Simulation summary

HSE predicts that ZrGd2O5(001) surface (Cmcm, No. 63) (slab thickness = 5.4 Å) has a calculated energy band gap of 3.52 eV. HSE gives Sn3GaSc2(001) surface (I41/amd, No. 141) (slab thickness = 7.5 Å) a calculated energy band gap of 0.00 eV. r²SCAN predicts that LuNbO4 (C2/m) has a calculated energy band gap of 3.76 eV. HSE predicts that Ga3PdSc4 (P4/mmm, No. 123) has a calculated energy band gap of 0.00 eV. rMGGAC predicts that Al2Pd(110) surface (Fm-3m, No. 225) (slab thickness = 14.6 Å) has a calculated energy band gap of 0.00 eV. sX-LDA gives BiKS2(10-10) surface (P-3m1, No. 164) (slab thickness = 14.0 Å) a calculated energy band gap of 1.86 eV. As measured, bulk BiKS2 (R-3m) has a band gap of 1.55 eV (powder, diffuse reflectance). HSE12 gives HfSe (I41md, No. 109) a calculated energy band gap of 0.25 eV. HSE12s gives the (010) surface of Zr3Ti2N5 (Immm) (6.7 Å film) a calculated energy band gap of 0.00 eV. HISS predicts that HgMnRb2Cl6(100) surface (Fm-3m, No. 225) (slab thickness = 14.4 Å) (remark: not the ground state) has a calculated energy band gap of 2.30 eV. HSE06+D3 gives a 2D sheet of GaInSe2 (C2/m, No. 12) (1-layer) a calculated energy band gap of 2.46 eV. mBEEF gives antiferrodistortive TiSrO3 a calculated energy band gap of 2.35 eV. When TiSrO3 (I4/mcm) is measured, the band gap is 3.22 eV (perovskite, single crystal, 8 K, photoluminescence). M08-SO gives Cd8SeTe7 (Pmm2, No. 25) a calculated energy band gap of 2.49 eV. HSE predicts that fluorite-type Sn2Pt(311) surface (Fm-3m, No. 225) (slab thickness = 3.9 Å) has a calculated energy band gap of 0.00 eV. HSE gives Al4CdSbAs3Se (Pm, No. 6) a calculated energy band gap of 1.58 eV. HSE predicts that the (11-20) surface of TaWCN (P-6m2) (4.4 Å film) has a calculated energy band gap of 0.00 eV. HSE12s+SOC gives HgCu2SiS3Se(010) surface (Cm, No. 8) (slab thickness = 11.6 Å) a calculated energy band gap of 2.04 eV.